crystal, symmetry, case, expt., theory, result
NbVMoO8, Cm, +1% uniaxial strain along [001], -, PET-OMat-S (machine-learned potential), strain energy E_s 0.279 meV/atom; applied uniaxial stress (σ > 0 for tension) 0.645 GPa
YNbO4, P21, -, -, GGA-PBEsol, minimum first-shell distance around Nb 1.922 Å; d_max from Nb to its first coordination shell 2.175 Å
GaScO3, R-3, -, -, GGA-PBEsol, average volume per atom 10.6 Å^3/atom
LuNi5, P6/mmm, (11-20) in-plane biaxial strain of +1.2%, -, WC, density of states within about 0.2 eV of the Fermi energy 1.007 states/eV per atom; spin polarisation in the vicinity of the Fermi level -28.04 %; max. atomic spin moment m_s 0.353 Bohr magnetons
S, P3121, -, "S (Fddd): Young's modulus = 19.5 GPa; S (orthorhombic, Fddd): shear modulus = 5.3 GPa (single crystal, 298 K, isotropic aggregate value)", GGA-PBE, Voigt–Reuss–Hill shear modulus 3.58 GPa; Hill-averaged Young's modulus 8.98 GPa; C11 1.69 GPa; C12 0.69 GPa; C13 0.86 GPa
B2 TaRu, Pm-3m, -, "a = 3.187 Å (diffraction); TaRu (L1_0, P4/mmm): density = 14.83 g/cm³", GGA-PBEsol, crystal density 15.12 g/cm³; avg. NN distance r_NN 2.720 Å; length of lattice vector a 3.140 Å; average of the 8 shortest interatomic distances from the Ta site 2.720 Å
GaAlO3, R32, ordered R32 structure with 75% unlike-atom pairs, -, MACE-MPA-0 (machine-learned potential), average volume per atom 9.3 Å^3/atom
GeSi4, Cm, (100) in-plane biaxial strain of +1%, -, rev-vdW-DF2, theoretical minimum vertical band gap 0.933 eV
LiMnO2, P2/c, -, -, PBE0, magnetic moment 0.00 μB/atom
Sc2ZnSnO6, P-6m2, pressurized to 2 GPa, -, PET-OMat-S (machine-learned potential), average volume per atom 12.3 Å^3/atom
wurtzite SiC, -, (0001) in-plane biaxial strain of -0.75%, -, r²SCAN, wavenumber of the lowest-lying optical phonon at the Brillouin zone centre (negative if imaginary) 271.3 cm-1
Ta3Al2C3Si2, R3m, (10-10) in-plane biaxial strain of -0.75%, -, GGA-PBEsol, density of states within about 0.2 eV of the Fermi energy 0.231 states/eV per atom; strain energy E_s 2.105 meV/atom; mean in-plane stress (negative in compression) -3.317 GPa